First-principles data

| Compound | Symmetry | Case | Theory | Remark | Result | experimental value |
|---|---|---|---|---|---|---|
| C<sub>26</sub>H<sub>12</sub>F<sub>2</sub>N<sub>2</sub>O<sub>4</sub> | P2<sub>1</sub>/c | at p = 0.5 GPa | HSE06+D3 | - | theoretical electronic band gap 2.44 eV | - |
| C7H4BrNS | P21 | - | SevenNet-0+D3(BJ) (machine-learned potential) | - | frequency of the lowest Γ-point optical mode (negative values denote imaginary frequencies) 35.22 1/cm | - |
| GaV<sub>4</sub>C<sub>2</sub>As | P-6m2 | - | HSE06 | - | C<sub>33</sub> 343.2 GPa; C<sub>44</sub> 179.7 GPa; VRH Poisson's ratio 0.235; longitudinal acoustic velocity (polycrystalline average) 7.594 km s⁻¹; polycrystalline transverse sound velocity 4.470 km s⁻¹; Debye temperature from elastic constants 652.6 K | - |
| Ni<sub>8</sub>B<sub>3</sub>C | P422 | under biaxial strain of -1.2% in the (110) plane | SevenNet-l3i5 (machine-learned potential) | - | volume 8.6 Å^3/atom | - |
| TiFeSi | P63/mmc | - | PET-OMat-S (machine-learned potential) | - | volume 13.0 Å^3/atom | TiFeSi (Ima2): volume 13.23 Å³/atom (diffraction) |
| AlRuO<sub>3</sub> | R-3 | - | PBEsol | - | volume 9.6 Å^3/atom | - |
| Ca<sub>2</sub>SiTe<sub>4</sub> | Imma | Imma ordering, 46% unlike pairs | PBEsol | - | volume 29.7 Å^3/atom | - |
| ZnCoHfSc | P4mm | ferromagnetic (110) planes stacked antiferromagnetically | PBEsol | - | volume 16.3 Å^3/atom | - |
| C<sub>31</sub>H<sub>19</sub>N<sub>3</sub> | Cc | at p = 1.5 GPa | LDA | - | conduction-band effective mass 4.72 m0 | - |
| Si<sub>4</sub>H<sub>8</sub>N<sub>2</sub>S<sub>2</sub> | C2/c | under biaxial strain of -2% in the (100) plane | rVV10 | - | volume 13.4 Å^3/atom | - |
| GaZnRuMn | F-43m | parallel spins | optB86b-vdW | - | volume 13.4 Å^3/atom | - |
| KRb5Au2Br4 | C2/m | - | LDA | - | conduction-band effective mass 0.68 m0 | - |
| C4H6Cl10Ge4 | P-1 | - | HSE06+D3 | - | volume 20.7 Å^3/atom | - |
| HgSb<sub>2</sub>SeSCl<sub>2</sub> | Cm | under biaxial strain of +2% in the (100) plane | HSE06 | doubtful: the step to a band edge, which was taken from another method's bands, may not hold here | theoretical electronic band gap 1.75 eV | - |
| Mo<sub>3</sub>TiSSe<sub>7</sub> | Cm | at p = 4 GPa | r²SCAN+D3(BJ) | - | density of electronic states g(E) within roughly 0.4 eV on either side of the Fermi level 0.290 states/eV per atom | - |
| Pt<sub>3</sub>Pd<sub>3</sub>Ta<sub>2</sub>Mg<sub>4</sub> | P4/mmm | - | HSE12s | - | theoretical electronic band gap 0.00 eV | - |